CeNb3O9 (I4mm, #107) / r2SCAN meta-GGA / computed energy band gap 0.07 eV
Sr2N (R-3m, #166) / r2SCAN meta-GGA / mass density 3.52 g/cm^3 / energy above the convex hull of competing phases -95 meV per atom / cohesive energy 3.48 eV/atom / electronic density of states at the Fermi level N(E_F) 0.29 per eV per atom; vs observed: density = 3.547 g/cm³ (X-ray)
Gd3CoAl3Ge2 (P-62m, #189) / r2SCAN meta-GGA / atomic volume 19.6 Å3/atom
K2Li3AuO4 (C2/m) / r2SCAN meta-GGA / formation energy -1.44 eV/atom
ordered LaI2.25Br0.75 (Pmm2, #25) / r2SCAN+rVV10 / mass density 5.35 g/cm^3 / energy above the convex hull of competing phases 8 meV per atom / cohesive energy 4.05 eV/atom
Rb2KTaSe4 (C2/c, #15) / r2SCAN meta-GGA / computed E_g (direct) 2.59 eV
chalcopyrite ZnSnP2 (I-42d, #122) / r2SCAN+rVV10 / mass density 4.57 g/cm^3 / energy above the convex hull of competing phases -32 meV per atom / cohesive energy 3.33 eV/atom; vs observed: density = 4.527 g/cm³ (chalcopyrite, X-ray)
Cs3CoS3 (P63/m, #176) / r2SCAN meta-GGA / energy above the convex hull of competing phases 23 meV per atom
RbMnAs (P4/nmm) / r2SCAN meta-GGA / largest local moment 4.12 Bohr magnetons / saturation magnetization 0.00 T; vs observed: ordered moment = 4.05 μB (powder, for Mn, 10.6 K, neutron diffraction)
Fe5Ti3O12 (P1, #1) / r2SCAN+U / formation energy -2.35 eV/atom
Li2CoSe2 (Ibam, #72) / r2SCAN meta-GGA / mass density 3.76 g/cm^3 / energy above the convex hull of competing phases 65 meV per atom / cohesive energy 3.50 eV/atom
zinc-blende GaN / derived from r2SCAN and from AFQMC on cohesion (with the RPA's size correction) / AFQMC cohesive energy density 0.402 eV/Å³
NaAgC2 (P4/mmm, #123) / r2SCAN meta-GGA / formation energy 0.37 eV/atom
Sr2FeSbO6 (C2/m, #12) / r2SCAN+U / net magnetization 0.00 μB/atom
NaTlTeCl6 (P312, #149) / r2SCAN+rVV10 / mass density 3.42 g/cm^3 / energy above the convex hull of competing phases 38 meV per atom / cohesive energy 2.72 eV/atom
Cu3PSeS3 (Pc) / r2SCAN+rVV10 / formation energy -0.33 eV/atom
BaIn2Po4 (I422, #97) / the RPA on the volume (on PBEsol's orbitals) / V_RPA 38.86 Å3/atom
AgFe3Se5 (P1) / r2SCAN meta-GGA / net magnetization 0.00 μB/atom
U2RuGa8 (P4/mmm, #123) / r2SCAN meta-GGA / shear modulus 67 GPa / Young's modulus of elasticity 164 GPa
LiCuTe (R-3m) / HSE06 hybrid DFT / computed energy band gap 2.27 eV
TlSbO3 (I213, #199) / HSE06 hybrid DFT / computed E_g (direct) 3.36 eV
KGdTe2 (R-3m, #166) / r2SCAN meta-GGA / net magnetization 0.00 μB/atom
Sr2BiFeO6 (P21/c, #14) / r2SCAN+U / computed E_g (direct) 1.25 eV
DyRhBi (Pnma) / r2SCAN meta-GGA / atomic volume 22.3 Å3/atom
TiRh4Al3 (I4/mmm, #139) / r2SCAN meta-GGA / atomic volume 13.6 Å3/atom
LiCaP (Pnma, #62), gap: HSE06, wavelength: 589, thickness: 500 / r2SCAN with independent particles and HSE06's gap / IPA optical dielectric constant 7.16
CrGa (Fd-3m, #227) / HSE06+D3 / net magnetization 0.00 μB/atom
spinel MnFe2O4 (Fd-3m) / r2SCAN+U / mass density 4.93 g/cm^3 / energy above the convex hull of competing phases -39 meV per atom; vs observed: density = 4.87 g/cm³ (spinel, X-ray density)
spinel Lu2MgSe4, gap: HSE06, wavelength: 589, thickness: 500 / r2SCAN+rVV10 / computed Kane parameter E_p for the transition across the lowest direct bandgap 0.12 eV
KTa2NbO8 (Cmcm) / r2SCAN+rVV10 / K_0 73 GPa
CaTiN2 (Pmmn, #59) / r2SCAN+rVV10 / net magnetization 0.00 μB/atom
Lu2ReO5 (I4/m, #87) / r2SCAN meta-GGA / shear modulus 67 GPa / Young's modulus of elasticity 179 GPa